Simulation summary

SnGeSi6 (space group Cm) was studied in LDA, where its volume equals 21.3 Å³/atom.
orthorhombic Cs4Br2IClF4 (space group Amm2, #38) was studied in r2SCAN (remark: without LO-TO splitting), where its highest zone-center phonon equals 338 cm-1.
tetragonal WO2 (space group I4/mmm, #139) was studied in rVV10, where its volume equals 10.3 Å³/atom. Measurements on WO2 (P21/c) find a volume of 11.09 Å³/atom (diffraction).
tetragonal PbGe7 (space group I-42m, #121) was studied in PET-OMat-S (machine-learned potential), where its volume equals 26.1 Å³/atom.
Within rVV10, TaF4 (space group I4/mmm) (-1% biaxial strain in the (001) plane) (remark: without LO-TO splitting) is found to have a highest zone-center phonon of 578 cm-1.
Within SCAN+rVV10, cubic MgPtPdSn (space group F-43m, #216) is found to have a volume of 16.3 Å³/atom.
trigonal BaTiWO6 (space group P312, #149) was studied in CHGNet 0.3.0+D3(BJ) (machine-learned potential), where its elastic constant C44 equals 21.01 GPa, its Poisson's ratio (Hill average) equals 0.357, its longitudinal speed of sound in a polycrystal equals 4.322 km/s, its transverse speed of sound in a polycrystal equals 2.038 km/s and its elastic Debye temperature equals 276.6 K.
monoclinic SrN3F (space group P2_1/m, #11) was studied in PET-MAD-S 1.6+D3(BJ) (machine-learned potential), where its bulk modulus equals 36 GPa.
Within rSCAN, trigonal SrSc2TiO6 (space group P-3m1, #164) (remark: doubtful: it includes the strain energy of another functional's geometry) is found to have a formation energy of -3.33 eV/atom.
monoclinic PtPdPb (space group C2/m, #12) was studied in optPBE-vdW, where its formation energy equals -0.12 eV/atom.
Within PBEsol+DMFT, rhombohedral Sn2TiTe6 (space group R-3, #148) is found to have a largest lasting moment of a d shell in the paramagnet of 0.157 μB, a largest instantaneous moment of a d shell of 1.550 μB and a mass enhancement of the quasiparticles of 1.045.
Within r2SCAN, monoclinic NbTaAl6 (space group C2/m, #12) is found to have a density of states within about 0.2 eV of the Fermi level of 0.145 states/eV per atom.
hexagonal Mn2N (space group P6_3/mmc, #194) was studied in r2SCAN, where its volume equals 8.6 Å³/atom.
In2Ga2Al3As7 (space group R3m) was studied in HSE06, where its computed band gap equals 0.99 eV.
cubic TiPdZnAl (space group F-43m, #216) was studied in PBEsol (remark: without LO-TO splitting), where its highest zone-center phonon equals 262 cm-1.
NaMnSe2 (space group I-4m2) was studied in HSE06 (remark: doubtful: it relaxed to a cell whose proportions differ from the given one's by over 8%), where its volume equals 24.3 Å³/atom.